First-principles data

[rSCAN] IrNi3Si4 (space group Pm), -1.5% biaxial strain in the (010) plane: DOS within ~0.2 eV of EF = 0.259 states/eV per atom
[DFT (PBE)] Ni6BSi2 (space group P-62m): DOS within ~0.2 eV of EF = 0.458 states/eV per atom
[DFT-LDA] Zr3VC4 (space group Pm-3m): DOS within ~0.2 eV of EF = 0.332 states/eV per atom
[PBE+D3(BJ)] V2Se3Te (space group P3m1): DOS within ~0.2 eV of EF = 0.590 states/eV per atom, spin polarization near EF = -1.54 %, maximum local spin moment = 0.730 μB, Drude plasma energy ħω_p averaged over directions = 2.936 eV, Drude ħω_p (ab-plane component) = 3.478 eV, orientationally averaged ρλ figure of merit = 21.01 10⁻¹⁶ Ω m²
[vdW-DF] Pt3PdGeSi3 (space group Pm), at 5 GPa: DOS within ~0.2 eV of EF = 0.241 states/eV per atom
[DFT (PBE)] HfNbN2 (space group P3m1): DOS within ~0.2 eV of EF = 0.676 states/eV per atom, ⟨vF⟩ = 2.821 10⁵ m/s
[DFT (PBEsol)] LaMn2Si2 (space group I4/mmm): DOS within ~0.2 eV of EF = 0.617 states/eV per atom, spin polarization near EF = -15.99 %, maximum local spin moment = 2.002 μB; vs measured: ordered moment 2.74 μB (for Mn, 4.2 K, neutron powder diffraction)
[DFT (PBEsol)] VZnAs (space group C2): DOS within ~0.2 eV of EF = 0.789 states/eV per atom
[DFT-LDA] Li2NbOsS6 (space group R-3), at 6 GPa: DOS within ~0.2 eV of EF = 0.670 states/eV per atom
[LAK] WTiO4 (space group Cmmm), biaxially strained by +3% in the (010) plane: DOS within ~0.2 eV of EF = 0.705 states/eV per atom
[DFT-LDA] TiNbAlC (space group P-3m1) (remark: doubtful: the k-mesh, or the interpolation on it, may be too coarse): DOS within ~0.2 eV of EF = 0.296 states/eV per atom
[DFT (PBEsol)] WHfSi2 (space group Pmc21): DOS within ~0.2 eV of EF = 0.601 states/eV per atom